Calculated properties

PBE+U predicts that Na2Li3NiF8 in C2/m has a magnetic moment per atom of 0.21 μB per atom.

DFT (LDA) predicts that Heusler TiCo2Mn in Fm-3m (+1.2% shear strain between [110] and [001]) has a magnetic moment per atom of 1.25 μB per atom.

DFT-r2SCAN gives B2 NiMn in Pm-3m (at 4 GPa) a magnetic moment per atom of 2.37 μB per atom.

DFT-PBE gives IrMgBa2O6 in Fm-3m a magnetic moment per atom of 0.28 μB per atom.

DFT-PBEsol predicts that Co5PtFeMn in Pmmm (-3.6% uniaxial deformation along [001]) (remark: doubtful) has a magnetic moment per atom of 1.40 μB per atom.

DFT-r2SCAN gives V6LiO15 in Cm a magnetic moment per atom of 0.04 μB per atom.

DFT-PBEsol gives Mn2YBaO5 in P4/mmm (opposite spins on successive (001) layers) a magnetic moment per atom of 0.00 μB per atom. Experiment gives Mn2YBaO5 (P4/nmm) a saturation moment per atom of 0.1056 μB (powder, magnetization).

rev-vdW-DF2 gives CoRh in P-6m2 a magnetic moment per atom of 1.18 μB per atom.